Computed values

HSE gives KCrO2 [C2/m] a computed bandgap of 4.65 eV.
r²SCAN gives a sheet of CaH2O2 (-1.5% biaxial strain in its plane) a conduction band minimum below the vacuum level of 0.73 eV.
r²SCAN predicts that CuO [P42/mnm] (remark: doubtful: the cell is unstable against strain in DFT) has a C11 of 191.2 GPa, a C12 of 129.2 GPa, a C13 of 130.7 GPa, a C33 of 182.5 GPa and a C44 of -257.2 GPa.
GGA-PBE predicts that Ba4BiAs [Cmcm] ((100) biaxial strain, ε = +0.75%) has a DOS within ~0.4 eV of E_F of 0.611 states/eV per atom, a strain-induced change in total energy of 0.713 meV/atom and a ⟨σ_∥⟩ (tension positive) of 0.436 GPa.
GGA-PBE predicts that Cd7S6Se [R3m] has a lattice constant a of 4.221 angstrom, a lattice parameter c of 72.43 angstrom, a D_calc of 4.718 g/cm³ and a nearest-neighbor distance averaged over all atoms of 2.575 angstrom.
GFN1-xTB (tight binding) predicts that ordered In0.8Al0.2P [R3m] has a G_VRH of 26.19 GPa, a Young's modulus (Voigt–Reuss–Hill average) of 69.58 GPa, a C11 of 105.4 GPa, a C12 of 51.63 GPa, a C13 of 44.09 GPa and a C33 of 117.6 GPa.
r²SCAN predicts that SrGa2 [P6/mmm] (uniaxial strain ∥ [1-100]: -4.5%, transverse dimensions constant) (remark: without LO-TO splitting) has a highest-frequency Γ mode without LO–TO splitting of 255 cm-1.
RPBE predicts that a nanosheet of AsSbSTe2 (+1.6% in-plane biaxial strain) (remark: doubtful) has an IP of 5.66 eV.
GGA-PBE gives Mn2Ag4GaSn [R-3m] a computed bandgap of 0.00 eV.
LDA predicts that CoVS4 [Cmmm] has an atomic volume of 15.3 A^3/atom.
r²SCAN gives rock-salt CsCl [Fm-3m] a CBM effective mass of 0.42 m_0.
r²SCAN gives LuRu3C [Pm-3m] (+1.2% biaxial strain in the (110) plane) a DOS within ~0.2 eV of E_F of 0.579 states/eV per atom, a strain-induced change in total energy of 5.774 meV/atom and a ⟨σ_∥⟩ (tension positive) of 5.405 GPa.
EAM (force field) gives CoFe [R-3m] an energy relative to the P2/c phase of 34.95 meV/atom.
LDA predicts that Na2CdGe [F-43m] has an atomic volume of 19.9 A^3/atom.
PET-OMAD-S (machine-learned potential) gives Mg2Sb [I4/mmm] a C44 of 9.13 GPa, a Poisson's ratio (Voigt–Reuss–Hill average) of 0.335, a v_L (polycrystal) of 4.092 km s⁻¹, a S-wave velocity of the polycrystalline material of 2.037 km s⁻¹ and a Θ_D (elastic) of 238.9 K.
GGA-PBE gives SnZn2O3 [P3m1] a formation energy from the elements of -1.22 eV per atom.
GGA-PBE gives Ni3Ag3Sn2 [Pmm2] (-0.8% uniaxial strain along [001]) an atomic volume of 16.2 A^3/atom.
RPBE predicts that AlScO3 [C2/m] has a CBM effective mass of 1.47 m_0.
PBE+D3(BJ) gives ordered MoS0.5Se1.5 [P3m1] ((0001) biaxial strain, ε = +1.5%) (remark: without LO-TO splitting) a highest-frequency Γ mode without LO–TO splitting of 425 cm-1.
PBE+U gives NiTeO3F [P21/c] an atomic volume of 12.2 A^3/atom.
MACE-MPA-0 (machine-learned potential) gives Sr2ZrPbO6 [Fm-3m] (remark: without LO-TO splitting) a highest-frequency Γ mode without LO–TO splitting of 764 cm-1.
r²SCAN predicts that Lu4PdGe8 [Pmm2] has a DOS within ~0.4 eV of E_F of 0.319 states/eV per atom.
SevenNet-0 (machine-learned potential) gives ZnSiO3 [R32] (+3.6% uniaxial strain along [0001]) an atomic volume of 9.4 A^3/atom. In experiments on unstrained ZnSiO3 (C2/c), the volume is 11.05 Å³/atom (diffraction).
HSE06@PBE gives RbLiF2 [C2/c] (+2.4% uniaxial strain along [100], other dimensions held) a computed minimum direct energy gap of 8.514 eV.
GGA-PBEsol predicts that orthorhombic BaTiO3 ((010) biaxial strain, ε = +2%) has a longest O–X distance (X = first-shell neighbor) of 2.030 angstrom and a lattice strain perpendicular to the (010) planes of -0.787 %.
GGA-PBEsol gives ReMoO6 [P4/mmm] ((001) biaxial strain, ε = +1%) an atomic volume of 13.7 A^3/atom.
MACE-MPA-0 (machine-learned potential) gives pyrochlore Lu2Ti2O7 ((001) biaxial strain, ε = -2%) an atomic volume of 11.2 A^3/atom.
AM05 gives Mn2PdZn [P4/mmm] (remark: not the ground state) a net magnetic moment μ of 1.93 μB/atom.
GGA-PBE predicts that KSbSe2 [P2/c] (+4.5% uniaxial strain parallel to [001]) has a CBM effective mass of 0.40 m_0.
GGA-PBEsol predicts that Ga6N5P [P3m1] (under biaxial strain of +3% in the (0001) plane, other dimensions fixed) has a nearest-neighbor distance averaged over all atoms of 1.999 angstrom, a shortest bond length from Ga to its first coordination sphere of 1.960 angstrom and a longest Ga–X distance (X = first-shell neighbor) of 2.035 angstrom.
GGA-PBE gives ordered PbZr0.5Ti0.5O3 [P4/mmm] an atomic volume of 13.6 A^3/atom.
PBE+U gives MnCu2F6 [P21/c] a net magnetic moment μ of 0.33 μB/atom.